Simulation summary

When orthorhombic MgO3Zn2 (space group Imm2, #44) (uniaxial strain ε = -1.2% along [001]) is calculated with DFT-PBEsol (remark: without LO-TO splitting), the highest-frequency Γ mode without LO–TO splitting is 544 cm^-1.
We ran DFT-PBE on orthorhombic ordered Sc0.5Ga0.5N (space group Pmmn, #59) (at the lattice parameters of ScInN2) (remark: without LO-TO splitting) and found that its highest-frequency Γ mode without LO–TO splitting is 502 cm^-1.
We ran GFN1-xTB (tight binding) on cubic ordered Sn0.375Si0.625 (space group P-43m, #215) (remark: without LO-TO splitting) and found that its highest-frequency Γ mode without LO–TO splitting is 437 cm^-1.
We ran PET-MAD-S 1.6 (machine-learned potential) on trigonal Al2N4NbW (space group P3m1, #156) (remark: without LO-TO splitting) and found that its highest-frequency Γ mode without LO–TO splitting is 844 cm^-1.
When orthorhombic ordered Ge0.375Si0.625 (space group Cmm2, #35) is calculated with DFT-PBEsol (remark: without LO-TO splitting), the highest-frequency Γ mode without LO–TO splitting is 482 cm^-1.
When orthorhombic Ca2NbO6Sn (space group Pmm2, #25) is calculated with SevenNet-l3i5 (machine-learned potential) (remark: without LO-TO splitting), the highest-frequency Γ mode without LO–TO splitting is 629 cm^-1.
We ran DFT-r2SCAN on a sheet of ZrSnS4 (remark: without LO-TO splitting) and found that its highest-frequency Γ mode without LO–TO splitting is 353 cm^-1.
We ran MACE-MPA-0 (machine-learned potential) on tetragonal Ca2O6SnZr (space group P4/mmm, #123) (remark: without LO-TO splitting) and found that its highest-frequency Γ mode without LO–TO splitting is 805 cm^-1.
When tetragonal BaFe2HfSi2 (space group P4mm, #99) is calculated with DFT-PBE (remark: without LO-TO splitting), the highest-frequency Γ mode without LO–TO splitting is 398 cm^-1.
We ran PBE+D3 on monoclinic indium(II) selenide (space group C2/m, #12) ((010) biaxial strain, ε = +1.5%) (remark: doubtful: it relaxed to a cell whose proportions differ from the given one's by over 8%; without LO-TO splitting) and found that its highest-frequency Γ mode without LO–TO splitting is 211 cm^-1. In experiments on unstrained InSe (γ (3R), R3m), the highest zone-centre phonon is 225 cm⁻¹ (single crystal, A1 nonpolar mode, Raman scattering).
We ran DFT-PBEsol on monoclinic ScTaO4 (scandium orthotantalate) (space group Pc, #7) (external pressure of 6 GPa) (remark: without LO-TO splitting) and found that its highest-frequency Γ mode without LO–TO splitting is 806 cm^-1.
When AlB2-type niobium diboride (space group P6/mmm, #191) ((0001) biaxial strain, ε = +2.4%) is calculated with optB88-vdW (remark: without LO-TO splitting), the highest-frequency Γ mode without LO–TO splitting is 674 cm^-1.
We ran DFT-PBEsol on a free-standing 2D crystal of MoTe2 (molybdenum(IV) telluride) (ε_biax = +3.6% in plane) (remark: without LO-TO splitting) and found that its highest-frequency Γ mode without LO–TO splitting is 289 cm^-1.
When orthorhombic CaO6PbSn2 (space group Amm2, #38) is calculated with MACE-MPA-0 (machine-learned potential) (remark: without LO-TO splitting), the highest-frequency Γ mode without LO–TO splitting is 722 cm^-1.
We ran DFT (LDA) on ScGa2AlSe6 (space group R3) (remark: without LO-TO splitting) and found that its highest-frequency Γ mode without LO–TO splitting is 295 cm^-1.
When Li2NaAs (space group Fm-3m) is calculated with SevenNet-0 (machine-learned potential) (remark: without LO-TO splitting), the highest-frequency Γ mode without LO–TO splitting is 294 cm^-1.
When tetragonal ordered AuI0.5Br0.5 (space group I4_1md, #109) is calculated with r2SCAN+D3(BJ)-ATM (remark: without LO-TO splitting), the highest-frequency Γ mode without LO–TO splitting is 222 cm^-1.
When orthorhombic ordered Sn0.5Si0.25Ge0.25O2 (space group Immm, #71) ((001) biaxial strain, ε = +1%) is calculated with DFT-PBE (remark: without LO-TO splitting), the highest-frequency Γ mode without LO–TO splitting is 756 cm^-1.
We ran DFT-PBE on tetragonal ordered Sc0.8Al0.2N (space group I4/mmm, #139) (external pressure of 2.5 GPa) (remark: without LO-TO splitting) and found that its highest-frequency Γ mode without LO–TO splitting is 751 cm^-1.
When Y2HfZrO7 (space group Cm) is calculated with MACE-MPA-0 (machine-learned potential) (remark: without LO-TO splitting), the highest-frequency Γ mode without LO–TO splitting is 776 cm^-1.
We ran GFN1-xTB (tight binding) on rhombohedral ordered AlP0.75As0.25 (space group R3m, #160) (remark: without LO-TO splitting) and found that its highest-frequency Γ mode without LO–TO splitting is 423 cm^-1.
When trigonal GeSc4Te7 (space group P-3m1, #164) is calculated with rVV10 (remark: without LO-TO splitting), the highest-frequency Γ mode without LO–TO splitting is 236 cm^-1.
When monoclinic B3Co4 (space group C2/c, #15) is calculated with PET-OMat-S (machine-learned potential) (remark: without LO-TO splitting), the highest-frequency Γ mode without LO–TO splitting is 721 cm^-1.
When a free-standing 2D crystal of SeTeW (at the lattice parameters of WTeS) is calculated with DFT-PBEsol (remark: without LO-TO splitting), the highest-frequency Γ mode without LO–TO splitting is 290 cm^-1.
We ran MACE-MPA-0 (machine-learned potential) on trigonal BiCuO2 (space group P3m1, #156) (remark: without LO-TO splitting) and found that its highest-frequency Γ mode without LO–TO splitting is 326 cm^-1.
When trigonal ordered MgSe0.25Te0.75 (space group P3m1, #156) is calculated with DFT (LDA) (remark: without LO-TO splitting), the highest-frequency Γ mode without LO–TO splitting is 309 cm^-1.
When cubic tungsten monocarbide ((110) biaxial strain, ε = -1%) is calculated with DFT-PBE (remark: without LO-TO splitting), the highest-frequency Γ mode without LO–TO splitting is 449 cm^-1.
When Nb2V3Mo3 (space group Pmm2) is calculated with PET-OMat-S (machine-learned potential) (remark: without LO-TO splitting), the highest-frequency Γ mode without LO–TO splitting is 288 cm^-1.
When hexagonal diamond elemental silicon (uniaxial strain ∥ [0001]: +2.4%, transverse dimensions constant) is calculated with modified Tersoff (force field) (remark: without LO-TO splitting), the highest-frequency Γ mode without LO–TO splitting is 602 cm^-1. In experiments on unstrained Si (4-layer polytype, P63/mmc), the highest zone-centre phonon is 516 cm⁻¹ (powder, Raman at room temperature).
We ran MACE-MPA-0 (machine-learned potential) on monoclinic O8Ta2TiY (space group C2, #5) (remark: without LO-TO splitting) and found that its highest-frequency Γ mode without LO–TO splitting is 726 cm^-1.
We ran vdW-DF2 on half-Heusler NbCoSb (space group F-43m) (+2.4% biaxial strain in the (001) plane) (remark: without LO-TO splitting) and found that its highest-frequency Γ mode without LO–TO splitting is 189 cm^-1.
We ran SevenNet-0 (machine-learned potential) on tetragonal GeO4Zr (space group P-4m2, #115) (remark: without LO-TO splitting) and found that its highest-frequency Γ mode without LO–TO splitting is 674 cm^-1. Experimentally, GeO4Zr (I41/a) has a highest zone-centre phonon of 802 cm⁻¹ (powder, Raman spectroscopy).